DFT results

In the lab, EuF2 (Fm-3m) shows a volume of 16.23 Å³/atom (diffraction). Within optB88-vdW, fluorite EuF2 is found to have an atomic volume of 16.5 Å^3/atom.
beta-LiGaO2 was studied in BLYP, where its C33 equals 152 GPa, its C44 equals 49.7 GPa and its C66 equals 52.6 GPa.